* wurtzite GaAs in P6_3mc, +2.4% biaxial strain in the (0001) plane, other dimensions held: PET-OMat-S+D3(BJ) (machine-learned potential) (remark: without LO-TO splitting) highest phonon wavenumber at q = 0 (without LO–TO splitting) 249 cm-1; vs lab value: GaAs (P63mc): highest zone-centre phonon = 267 cm⁻¹ (nanostructure, Raman scattering at room temperature)